## BS (P3̄m1, #164)
r²SCAN+rVV10 results
ΔHf: -0.5 eV atom⁻¹

## MgCd3STe3 (R3m)
PET-OMat-S (machine-learned potential) results
ΔHf: -0.6 eV atom⁻¹

## Al₂TaHf₃C₂ (P3m1, #156)
r2SCAN results
ΔHf: -0.8 eV atom⁻¹

## NaClF6 (R-3)
PBEsol results
ΔHf: -1.2 eV atom⁻¹

## NiPTe (P3m1, #156)
LDA results
ΔHf: -0.2 eV atom⁻¹

## BeHgCd₂S₄ (Pmm2, #25)
PET-OMat-S (machine-learned potential) results
ΔHf: -0.6 eV atom⁻¹

## CrC (Cmcm, #63)
r2SCAN results
ΔHf: 0.4 eV atom⁻¹

## In₃Sc₄N₇ (R3m, #160)
HSE06 results
ΔHf: -1.1 eV atom⁻¹

## AlGa₅InP₇ (R3m, #160)
PET-MAD-S 1.6 (machine-learned potential) results
ΔHf: -0.5 eV atom⁻¹

## ordered Zr₀.₂₅Ti₀.₇₅C (Pm3̄m, #221)
PET-OMAD-S (machine-learned potential) results
ΔHf: -0.8 eV atom⁻¹

## TiSi (Cmcm)
PBEsol results
ΔHf: -0.9 eV atom⁻¹
lab value: TiSi (Pnma): formation enthalpy -39.2 kcal/mol (298 K)

## Cu2RhAl3 (Cmmm)
r²SCAN+rVV10 results
ΔHf: -0.6 eV atom⁻¹

## CoMnHfGe (F4̄3m, #216)
r2SCAN results
ΔHf: -0.2 eV atom⁻¹

## rock-salt SrO
rVV10 results
ΔHf: -3.0 eV atom⁻¹
lab value: formation enthalpy -592 kJ/mol (298 K, Kubaschewski thermochemical tables)

## BiRuTiLi (F4̄3m, #216)
r2SCAN results
ΔHf: -0.3 eV atom⁻¹

## ordered In₀.₂Ga₀.₈As₀.₂P₀.₈ (R3m, #160)
PBEsol results
ΔHf: -0.3 eV atom⁻¹

## Zn₂Cs (Imma, #74)
PBEsol results
ΔHf: 0.2 eV atom⁻¹

## Al₃AuSc₂ (Pmm2, #25)
r2SCAN results
ΔHf: -0.7 eV atom⁻¹

## MgBeSe₂ (I4̄2d, #122)
LDA results
ΔHf: -1.0 eV atom⁻¹

## AgCuBa₂O₃ (Cm, #8)
r2SCAN results
ΔHf: -1.7 eV atom⁻¹

## GaAl3N3Sb (P3m1)
LAK results
remark: doubtful: it includes the strain energy of another functional's geometry
ΔHf: -1.0 eV atom⁻¹

## ordered Cd₀.₈Hg₀.₂S₀.₂Te₀.₈ (R3m, #160)
PBEsol results
ΔHf: -0.4 eV atom⁻¹

## AuPt₅Y₄Ca₂ (I4/mmm, #139)
optB88-vdW results
remark: doubtful: it includes the strain energy of another functional's geometry
ΔHf: -1.2 eV atom⁻¹

## NiAs2 (C2/c)
r2SCAN results
ΔHf: -0.2 eV atom⁻¹